Crystal & Space group & System & expt. & Theory & Calculated band gap [eV] \\
\hline
Mg2Zn3S3Se2 & Cm & - & - & r²SCAN+D4 & 2.7 \\
InPS & P21/m, No. 11 & - & - & HISS & 0.0 \\
GaN4ScY2 & Pmmm, No. 47 & - & - & HSE06 hybrid DFT & 1.5 \\
Ge3Se4SiTh4 & C2/m, No. 12 & - & - & HISS & 0.0 \\
Ga2LaPdSi & Imm2, No. 44 & - & - & HSEsol & 0.0 \\
Zr2TiAuN & P4/mmm & - & - & AM05 & 0.0 \\
Ge3Si7 & Imm2, No. 44 & +0.5% strain applied along the [010] axis & Si0.70Ge0.30 (alloy, amorphous): optical gap = 1.5 eV (film, hydrogenated (a-Si1-xGex:H)) & HSE06 hybrid DFT & 1.0 \\
AgGaSSe & C2/m, No. 12 & - & AgGaSSe (alloy, I-42d): band gap = 2.33 eV (nanostructure, UV-vis absorption edge extrapolation) & HSE06 hybrid DFT & 0.0 \\
CuSi2Zr & P4/nmm, No. 129 & in the unit cell of ZrCuGe2 & - & optB88-vdW & 0.0 \\
Ba2O6SnTa & P4/mmm, No. 123 & -1.5% strain applied along the [110] axis & - & HSE06 hybrid DFT & 0.0 \\
BaMg2O3 & Immm, No. 71 & - & - & DSH & 6.2 \\
YTlSe2 & P63/mmc & -2% biaxial strain in the (0001) plane & - & HSE06 hybrid DFT & 1.8 \\